| Compound | Space group | Case | Functional | Remark | Mean atomic volume [Å³ per atom] | experiment |
|---|---|---|---|---|---|---|
| SrMg₂Ni | Cmcm, no. 63 | - | PET-OMat-S (machine-learned potential) | - | 24 | - |
| rhombohedral Sb | R-3m | - | rev-vdW-DF2 | - | 31 | volume = 30.14 Å³/atom (diffraction) |
| Ga₂AsBi | I-42d, no. 122 | at 1.5 GPa | r2SCAN | - | 26 | - |
| Hf₄Ag₃PdCu₄ | Amm2, no. 38 | - | r2SCAN | - | 16 | - |
| C₃Si₇ | Cm, no. 8 | +1.6% biaxial strain in the (001) plane | MEAM (force field) | - | 14 | - |
| TiGa7 | Fm-3m | +1% biaxial strain in the (001) plane | PBEsol+SOC | - | 17 | - |
| MgYCu₂ | P6₃/mmc, no. 194 | - | MACE-MPA-0 (machine-learned potential) | - | 19 | - |
| CoPt₃Mn₄ | C2/m, no. 12 | - | r2SCAN | not the ground state | 15 | - |
| La₂Co₄InGa₃ | P-4m2, no. 115 | -0.5% uniaxial strain along [001] | PBEsol | - | 17 | - |
| Na₃Cu₃Sb₂Se₂S₆ | P1, no. 1 | - | MACE-MPA-0 (machine-learned potential) | - | 25 | - |
| corundum-type gallium oxide | - | -1.2% biaxial strain in the (10-10) plane | GFN1-xTB (tight binding) | - | 10 | unstrained Ga2O3 (C2/m): volume = 10.44 Å³/atom (273 K, diffraction) |
| Na₂Ga₂SeTe₃ | Fmm2, no. 42 | - | PBEsol | - | 26 | - |
| GaAl₂B₂As₅ | R3m, no. 160 | - | PET-OMat-S (machine-learned potential) | - | 20 | - |
| Nb₃AlN₂ | P6₃/mmc, no. 194 | -2% biaxial strain in the (0001) plane | r2SCAN | - | 13 | - |
| Ca₄RhAl₃ | Pmm2, no. 25 | - | PBEsol | - | 26 | - |
| BaCo₂As₂ | I4/mmm, no. 139 | - | CHGNet 0.3.0 (machine-learned potential) | - | 20 | - |